crystal & space group & system & lab value & functional & remark & result \\
\hline
Na2Zn3 & Immm & (013) surface & - & r2SCAN meta-GGA & - & E_vac − EF 3.30 eV \\
MoY₂Te₃O₁₂ & No. 62 & - & volume 13.95 Å³/atom (298 K, diffraction) & HSE06+D3 & - & mean atomic volume 13.6 A^3/atom \\
pyrochlore indium germanate(110) & - & - & - & r2SCAN meta-GGA & may be polar & surface energy σ 1.66 J m⁻² \\
ordered Mg₀.₁₂₅Cd₀.₈₇₅In₂Br₄(010) & No. 12 & - & - & r2SCAN meta-GGA & - & surface energy σ 0.14 J m⁻² \\
SnGaNi & No. 216 & - & - & r2SCAN meta-GGA & - & bulk modulus 109 GPa \\
Ta₃S₄ & No. 176 & - & - & r2SCAN+rVV10 & - & elongation of the Wulff polyhedron 1.21; flatness of the equilibrium crystal habit 1; proportion of the equilibrium particle surface occupied by the dominant facet type 45 %; ⟨γ⟩_Wulff 1.085 J m⁻²; formation energy of a 5-nanometer particle -0.992 eV/atom; equilibrium crystal shape (ECS) sphericity Ψ 0.95 \\
ordered Cd₀.₂₅Zn₀.₇₅S & No. 121 & - & - & HSE06 hybrid DFT & - & net magnetic moment μ 0.00 Bohr magnetons per atom \\
Y2Ge3 & Immm & - & - & r2SCAN meta-GGA & - & mass per unit volume 6.02 g/cm3; energy relative to competing phases 25 meV per atom; atomization energy per atom 4.78 eV/atom; total DOS at the Fermi energy 0.32 per eV per atom \\
Ag₂GeTe₂S & No. 36 & Nᵢ & - & the study of a defect (r2SCAN+rVV10, against HSE06's band edges) & - & ΔEf of the defect at midgap under optimal growth conditions for its formation 2.55 eV; interstitial formation energy at mid-gap (elemental reference) 1.52 eV \\
BeCd₃S₄ & No. 121 & Ga_Cd & - & the study of a defect (r2SCAN, against HSE06's band edges) & - & ΔEf of the defect at midgap under optimal growth conditions for its formation -0.39 eV; mid-gap defect formation energy minimised over sites and allowed chemical potentials -0.39 eV \\
BaAs₂P & No. 12 & - & - & r2SCAN meta-GGA & - & mass per unit volume 4.82 g/cm3; energy relative to competing phases 9 meV per atom \\
YIn17Al6O36 & P1 & - & - & r2SCAN meta-GGA & - & ΔHf -2.28 eV/atom \\
Ga₃Cu₃Te₄Se₂(501) & No. 5 & - & - & r2SCAN+rVV10 & - & surface energy σ 0.53 J m⁻² \\
ordered MgSe₀.₂S₀.₈ & No. 166 & - & - & the study of doping limits (r2SCAN+rVV10, against HSE06's band edges) & - & p-type doping limit relative to the valence band maximum -0.25 eV; n-type Fermi-level pinning position below the conduction band edge 0.04 eV; larger of the n-type and p-type doping limits 0.04 eV \\
Ti2P & P-62m & - & - & r2SCAN meta-GGA & - & mean atomic volume 14.7 A^3/atom \\
Ti3V2Si3 & P63/mcm & (0001) surface & - & the study of adsorption in BEEF-vdW (on RPBE's structures) & - & standard deviation of the hydrogen adsorption energy over the BEEF-vdW ensemble 0.09 eV; BEEF-vdW ensemble standard deviation of the OH adsorption energy 0.29 eV; BEEF-vdW ensemble spread of the difference between the H* and OH* binding energies 0.23 eV \\
MgBa₂Cl₆ & No. 19 & - & - & r2SCAN+rVV10 & - & mass per unit volume 3.26 g/cm3; energy relative to competing phases 65 meV per atom; atomization energy per atom 4.27 eV/atom \\
GaNi₄La₂Si₃(112) & No. 115 & - & - & RPBE & - & adsorption energy of atomic hydrogen at the GGA-RPBE level -0.40 eV; CO adsorption energy (RPBE) -1.48 eV; H adsorption energy minus CO adsorption energy (RPBE) 1.08 eV \\
PbCaTe₂(110) & No. 123 & - & - & r2SCAN+rVV10 & - & semilocal electron affinity χ = E_vac − EC 3.42 eV; VBM depth below vacuum (semi-local functional) 4.70 eV \\
rock-salt BaO & Fm-3m & - & - & HSE06 hybrid DFT & - & mean atomic volume 21.1 A^3/atom \\
Ga₂Y & No. 191 & - & - & r2SCAN meta-GGA & - & mean energy for a set of vacant lattice sites 1.88 eV \\
Nb₈SrO₁₄ & No. 55 & Cuᵢ & - & r2SCAN meta-GGA & may include the filling of a band & binding energy of a single interstitial Cu atom -2.32 eV \\
BaYAgSe3 & Cmcm & - & - & HSE06 hybrid DFT & - & net magnetic moment μ 0.00 Bohr magnetons per atom \\
ordered Mg₁.₈₇₅Hg₀.₁₂₅TaN₃ & No. 1 & - & - & r2SCANh & - & net magnetic moment μ 0.00 Bohr magnetons per atom \\
Cs2Mg3SnP4 & Ibam & - & - & HSE06 hybrid DFT & - & calculated energy gap 2.20 eV \\
CuK₂Sb(100) & No. 63 & - & - & r2SCAN+rVV10 & - & IP 1.92 eV \\
PtNa₂S₂ & No. 36 & - & - & HSE06+D3 & - & net magnetic moment μ 0.00 Bohr magnetons per atom \\
Zn₃Ti₃C & No. 227 & - & - & r2SCAN meta-GGA & - & bulk modulus 141 GPa \\
Rb2TiSi3O9 & P63/m & - & - & r2SCAN meta-GGA & - & net magnetic moment μ 0.00 Bohr magnetons per atom \\
YHf3N4 & P63/mmc & - & - & r2SCAN meta-GGA & - & mean atomic volume 12.2 A^3/atom \\
TiPd₁₅Se₃₂ & No. 1 & - & - & HSE06 hybrid DFT & - & calculated energy gap 0.00 eV \\
zinc-blende magnesium selenide & No. 216 & Ga_Mg & - & derived from HSE06, and from the study of a defect (r2SCAN+rVV10, against HSE06's band edges, with one trapped carrier's self-interaction removed) & - & formation energy of ionized Ga with the Fermi level at the conduction band minimum 1.98 eV \\